Simulation summary

With GGA-PBEsol, we obtain for monoclinic ordered BaMg0.5Cd0.5ZnSe3 (space group C2/m) an ε(0) of 16.0. With PBEsol+SOC, we obtain for cubic AuGaZr (space group F-43m) (+1.5% [001] uniaxial strain) a calculated direct band gap of 0.362 eV. With PET-OMAD-S (machine-learned potential), we obtain for tetragonal HfSnTe4 (space group I-4) (remark: doubtful) a direction-averaged lattice contribution to the thermal conductivity at 300 K of 0.222 W m-1 K-1, a basal-plane (⊥ c) lattice thermal conductivity at T = 300 K of 0.209 W m-1 K-1, a c-axis lattice thermal conductivity at 300 K of 0.248 W m-1 K-1 and an orientation-averaged phonon thermal conductivity at 300 K for isotopically pure material of 0.221 W m-1 K-1. Calculations on hexagonal AlGaLa (space group P-6m2) with WC yield a formation enthalpy of -0.59 eV per atom. With PET-OMAD-S (machine-learned potential), we obtain for hexagonal HfNSc (space group P-6m2) a C44 of 41.13 GPa, an isotropic Poisson ratio (VRH) of 0.263, a longitudinal sound speed in the polycrystalline material of 4.954 km s⁻¹, an aggregate shear-wave velocity V_S of 2.810 km s⁻¹ and a θ_D from elastic constants of 376.1 K. Calculations on tetragonal InO4Sr2 (space group I4/mmm) with SevenNet-0 (machine-learned potential) yield a C44 of 34.86 GPa, an isotropic Poisson ratio (VRH) of 0.316, a longitudinal sound speed in the polycrystalline material of 5.538 km s⁻¹, an aggregate shear-wave velocity V_S of 2.873 km s⁻¹ and a θ_D from elastic constants of 379.5 K. Calculations on tetragonal AsBi3KRb3Sr4 (space group I4mm) with r2SCAN meta-GGA yield a formation enthalpy of -0.88 eV per atom. With PET-OMAD-S (machine-learned potential), we obtain for cubic LiRhSbY (space group F-43m) a bulk modulus B_0 of 100 GPa. With HSE06 hybrid DFT, we obtain for rhombohedral ClNa2O6Sc (space group R-3) a minimum optical phonon frequency ω_min at the Γ point (imaginary modes negative) of 67.86 cm⁻¹. In experiments on In (I4/mmm), the volume is 26.02 Å³/atom (diffraction). Calculations on hcp indium (initial space group Cmcm) with GGA-PBEsol yield a mean atomic volume of 25.8 A^3/atom. Calculations on CaOCl (space group C2/m) with rVV10 yield a calculated direct band gap of 2.851 eV. Calculations on hexagonal HfO3Zr2 (space group P-62c) with MACE-MPA-0 (machine-learned potential) yield a formation enthalpy of -2.48 eV per atom. Calculations on orthorhombic Pt5Ti (space group Cmmm) with rev-vdW-DF2 yield an electronic density of states near the Fermi level (within about 0.2 eV) of 0.833 states/eV per atom. Calculations on MgZn2Se3 (space group Cmc21) with GGA-PBEsol yield a bulk modulus B_0 of 58 GPa. With GGA-PBEsol, we obtain for tetragonal Ge2Ni2PdV (space group P4mm) (under 10 GPa pressure) a calculated E_gap of 0.00 eV. Calculations on Mg2HfO4 (space group C2/m) with GGA-PBEsol yield a bulk modulus B_0 of 141 GPa.